HfS<sub>2</sub> [Pnma] was studied in r2SCAN, where its minimum optical phonon frequency ω<sub>min</sub> at the Γ point (imaginary modes negative) equals 43.98 1/cm.

In2CCl2 [P-3m1] was studied in HSE06, where its minimum optical phonon frequency ω<sub>min</sub> at the Γ point (imaginary modes negative) equals 79.16 1/cm.

Within PBEsol+D3(BJ), Br<sub>2</sub>CsFSn [P2<sub>1</sub>/m] is found to have a minimum optical phonon frequency ω<sub>min</sub> at the Γ point (imaginary modes negative) of 34.48 1/cm.

VWAuPt [Pmmm] (on the lattice of VWRhPt) was studied in HSE12s, where its minimum optical phonon frequency ω<sub>min</sub> at the Γ point (imaginary modes negative) equals 80.66 1/cm.

NbTi2Mo [Fm-3m] was studied in PET-MAD-S 1.6 (machine-learned potential), where its minimum optical phonon frequency ω<sub>min</sub> at the Γ point (imaginary modes negative) equals 126.7 1/cm.

Within PBEsol, YAP (AlO<sub>3</sub>Y) (uniaxial strain ε = +1.2% along [100]) is found to have a minimum optical phonon frequency ω<sub>min</sub> at the Γ point (imaginary modes negative) of 129.0 1/cm, an average ε<sub>∞</sub> of 4.149 and a polarization-averaged long-wavelength refractive index of 2.037. Experiment gives unstrained AlO3Y (Pnma) a refractive index of 1.95 (298 K, Ce-activated). Experiment gives unstrained AlO3Y (orthorhombic distorted perovskite (Pbnm), Pnma) an electronic permittivity of 3.677 (single crystal, along a, 300 K, spectroscopic ellipsometry).

HfLi<sub>2</sub>N<sub>2</sub> [P-3m1] was studied in PBEsol, where its minimum optical phonon frequency ω<sub>min</sub> at the Γ point (imaginary modes negative) equals 207.1 1/cm, its isotropic average of the lattice thermal conductivity tensor at 300 K equals 14.68 W/m-K, its in-plane (⊥ c) lattice thermal conductivity at 300 K equals 18.63 W/m-K, its κ<sub>L</sub>,c(300 K) equals 6.788 W/m-K and its orientation-averaged phonon thermal conductivity at 300 K for isotopically pure material equals 14.91 W/m-K.

Within vdW-DF3-opt1, BiBrSe [P6<sub>3</sub>mc] is found to have a minimum optical phonon frequency ω<sub>min</sub> at the Γ point (imaginary modes negative) of 19.74 1/cm.

Within PBEsol, cubic perovskite KO<sub>3</sub>Ta (uniaxial strain ε = -1% along [111]) is found to have a minimum optical phonon frequency ω<sub>min</sub> at the Γ point (imaginary modes negative) of 66.60 1/cm.

Within HSE06, Ba2SrMn2O8 [R-3m] is found to have a minimum optical phonon frequency ω<sub>min</sub> at the Γ point (imaginary modes negative) of -51.00 1/cm.

Within EAM (force field), AlMoPt<sub>2</sub> [P4/mmm] is found to have a minimum optical phonon frequency ω<sub>min</sub> at the Γ point (imaginary modes negative) of 66.40 1/cm.

Cl<sub>6</sub>HgNa<sub>2</sub>Sn [R3] was studied in r2SCAN, where its minimum optical phonon frequency ω<sub>min</sub> at the Γ point (imaginary modes negative) equals 48.85 1/cm.

Al<sub>3</sub>BP<sub>3</sub>Sb [P3m1] (6 GPa) was studied in HSE06, where its minimum optical phonon frequency ω<sub>min</sub> at the Γ point (imaginary modes negative) equals 41.84 1/cm.

ordered PtSi<sub>0.25</sub>Ge<sub>0.75</sub> [Pmm2] (using the Sn<sub>4</sub>SiGe<sub>3</sub> cell parameters) was studied in SevenNet-l3i5 (machine-learned potential), where its minimum optical phonon frequency ω<sub>min</sub> at the Γ point (imaginary modes negative) equals 24.32 1/cm.

Within HSEsol, GeSbV [I4mm] is found to have a minimum optical phonon frequency ω<sub>min</sub> at the Γ point (imaginary modes negative) of 160.5 1/cm.

KNaMg2Bi2 [P4mm] was studied in r2SCAN, where its minimum optical phonon frequency ω<sub>min</sub> at the Γ point (imaginary modes negative) equals 58.43 1/cm.